* WK$_{2}$Cl$_{6}$ in Fm$\bar{3}$m, No. 225, P = 1 GPa: PBE V/N 26.1 Å^3/atom
* infinite-layer CoCaO$_{2}$ in P4/mmm, No. 123, +0.8% [100] uniaxial strain: PBE V/N 11.8 Å^3/atom
* Si$_{2}$CGe in Cm, No. 8, +1.2% [100] uniaxial strain: PBEsol V/N 15.1 Å^3/atom
* HfGeO$_{4}$ in P4/mmm, No. 123: PBEsol V/N 9.9 Å^3/atom; vs expt.: HfGeO4 (I41/a): volume = 10.34 Å³/atom (diffraction)
* HfAl$_{2}$MgO$_{6}$ in P4/mmm, No. 123: MACE-MPA-0 (machine-learned potential) V/N 9.7 Å^3/atom
* AsMn2SbO6 in R3m, +3% biaxial strain in the (0001) plane: PET-OMat-S (machine-learned potential) V/N 14.3 Å^3/atom
* NiNbSi in F$\bar{4}$3m, No. 216: MACE-MPA-0 (machine-learned potential) V/N 15.1 Å^3/atom
* AgCo2Ni in I4/mmm: EAM (force field) V/N 12.9 Å^3/atom
* NbNaO$_{3}$ in Amm2, No. 38: MACE-MPA-0 (machine-learned potential) V/N 13.1 Å^3/atom; vs expt.: NbNaO3 (Pbcm): volume = 11.88 Å³/atom (diffraction)
* WO$_{3}$ in Pbca, No. 61: PBE V/N 14.3 Å^3/atom; vs expt.: WO3 (P21/c): volume = 13.22 Å³/atom (diffraction)
* Ta$_{3}$Sr$_{2}$NaO$_{10}$ in P4/mmm, No. 123: r²SCAN V/N 14.5 Å^3/atom
* Ta$_{3}$HfSi$_{4}$ in Pmm2, No. 25: PBE V/N 16.5 Å^3/atom
* orthorhombic CuSe: PBEsol V/N 19.0 Å^3/atom; vs expt.: CuSe (P63/mmc): volume = 19.31 Å³/atom (diffraction)
* SiGeC$_{4}$P$_{8}$ in P$\bar{4}$3m, No. 215: PBE V/N 56.5 Å^3/atom
* GaInNSb in Pmm2, No. 25: PBEsol V/N 20.8 Å^3/atom
* PtIrPd$_{2}$Ge$_{4}$ in Pm, No. 6: optB88-vdW V/N 16.7 Å^3/atom
* cubic HfO$_{2}$: PBE V/N 11.0 Å^3/atom; vs expt.: volume = 11.15 Å³/atom (diffraction)
* SSi$_{3}$O$_{8}$ in C2, No. 5: MACE-MPA-0 (machine-learned potential) V/N 14.4 Å^3/atom
* SnReS3Se in P3m1: PBE+D3(BJ) V/N 20.3 Å^3/atom
* β-Ag$_{2}$Te, -3% isotropic strain within the (010) plane: MACE-MPA-0 (machine-learned potential) V/N 22.9 Å^3/atom; vs expt.: unstrained Ag2Te (P21/c): volume = 22.61 Å³/atom (diffraction)
* Sn3Ge3N8 in Pm, +0.75% biaxial strain in the (001) plane: PET-OMAD-S (machine-learned potential) V/N 14.3 Å^3/atom
* ZnMn$_{3}$Te$_{4}$ in P$\bar{4}$3m, No. 215: r2SCAN+rVV10 V/N 30.9 Å^3/atom
* GaAl$_{3}$N$_{4}$ in P3m1, No. 156, P = 1.5 GPa: CHGNet 0.3.0 (machine-learned potential) V/N 10.8 Å^3/atom
* zincblende CdS in F$\bar{4}$3m, No. 216: PET-MAD-S 1.6 (machine-learned potential) V/N 25.4 Å^3/atom; vs expt.: volume = 24.81 Å³/atom (diffraction)